Simulation summary

compound; space group; case; method; remark; result; experiment
Mg2Al3GaO8; R-3m; -; AM05; -; calculated smallest direct gap 4.629 eV; -
lanthanum fluorosulfide (LaSF); P6_3/mmc; -; PBEsol+SOC; -; calculated smallest direct gap 1.729 eV; LaSF (P4/nmm): band gap = 2.71 eV (powder, diffuse reflectance)
SnPt2S4Se2; P3m1; -; HSE06 hybrid DFT; -; "calculated smallest direct gap 1.622 eV; median energy of the optical transitions 3.696 eV"; -
C6H8N2O2; P2_1/c; P = 1.5 GPa; DD-PBE0; -; calculated smallest direct gap 4.338 eV; -
Rb2TaSBr5; I4mm; on the lattice of Cs2TaSBr5; CAM-B3LYP; -; calculated smallest direct gap 5.908 eV; -
vacancy-ordered double perovskite cesium hexachloroplatinate; -; +1.6% strain along [110], no Poisson relaxation; HSE06 hybrid DFT; -; calculated smallest direct gap 3.473 eV; unstrained Cs2PtCl6 (Fm-3m): optical gap = 2.16 eV (powder)
Cd2OSe; P4/nmm; -; HSEsol; -; calculated smallest direct gap 0.819 eV; -
Pb2CuInO3S; P4/nmm; -; DFT (PBEsol); -; calculated smallest direct gap 0.473 eV; -
C22H24S2; P-1; -; DFT-LDA; -; calculated smallest direct gap 2.769 eV; -
Sn3Si2GeN8; Cm; P = 10 GPa; evGW0@r²SCAN; -; calculated smallest direct gap 2.618 eV; -
Cs2PoI6; Fm-3m; biaxially strained by +4.5% in the (110) plane; rev-vdW-DF2; -; calculated smallest direct gap 1.503 eV; -
CdHgS2; R3m; biaxially strained by -0.75% in the (10-10) plane; mBEEF; -; calculated smallest direct gap 0.647 eV; -
silicon carbide (SiC); Pnnm; -; rMGGAC; -; calculated smallest direct gap 1.587 eV; SiC (cubic, F-43m): smallest direct gap = 6.0 eV (300 K)
GaBrF; P-1; -; B3LYP; -; calculated smallest direct gap 3.966 eV; -
Ba2Al2O5; P4/mmm; P = 5 GPa; DFT (PBEsol); -; calculated smallest direct gap 1.036 eV; -
PtN2; Pa-3; +1.5% uniaxial strain along [001]; mTASK; -; calculated smallest direct gap 1.939 eV; -
LaScGeN2O2; P3m1; -; rSCAN; -; calculated smallest direct gap 1.953 eV; -
Ce2HfO6; P-3m1; uniaxial strain ε = -2% along [0001]; B3LYP; -; calculated smallest direct gap 3.482 eV; -
AgPbOBr; P4/nmm; P = 3 GPa; DD-RSH-CAM; -; calculated smallest direct gap 2.132 eV; -
SiClF3; Cmc21; at 3 GPa; r²SCAN+D3(BJ); doubtful; calculated smallest direct gap 7.232 eV; -
TeOI2; Pmmn; -; HSE06+D3(BJ); -; calculated smallest direct gap 1.988 eV; -
chalcopyrite silver aluminum selenide; -; uniaxial strain ε = +0.8% along [110]; HSE06 hybrid DFT; -; "calculated smallest direct gap 2.346 eV; median energy of the optical transitions 6.607 eV; energy relative to the unstrained cell 0.250 meV/atom; uniaxial stress, positive in tension 0.448 GPa"; unstrained AgAlSe2 (I-42d): band gap = 2.55 eV
Sc4Ag4Te7Se; R3m; -; GW (G₀W₀@r²SCAN); -; calculated smallest direct gap 1.339 eV; -
Be2C; Fm-3m; -; LAK; -; calculated smallest direct gap 4.742 eV; -
InGa3P4; P3m1; biaxially strained by -1% in the (10-10) plane; r²SCAN+rVV10; -; calculated smallest direct gap 1.157 eV; -
C3H3IN2O3; P2_1/m; -; HSE06+D3(BJ); -; calculated smallest direct gap 3.857 eV; -
TiGeO4; I-4; biaxially strained by +1.5% in the (001) plane; DD-RSH-CAM; -; calculated smallest direct gap 9.423 eV; -
CaSbS3; R-3; -; r²SCAN+D3(BJ); -; calculated smallest direct gap 2.014 eV; -
bismuth dioxide (BiO2); C2/c; biaxially strained by +1% in the (001) plane; HSE06 hybrid DFT; -; calculated smallest direct gap 2.239 eV; unstrained BiO2 (C2/c): band gap = 2.0 eV (powder)
MgCu2SiS4; I-42m; -; DD-r²SCANH; -; calculated smallest direct gap 3.232 eV; MgCu2SiS4 (Pmn21): optical gap = 3.2 eV (at an unstated temperature, by diffuse reflectance)
magnesium gallate (MgGa2O4); Cmce; -; HSE06 hybrid DFT; -; calculated smallest direct gap 3.805 eV; -
CsRbPdC2; P3m1; -; HSE06 hybrid DFT; -; calculated smallest direct gap 2.561 eV; -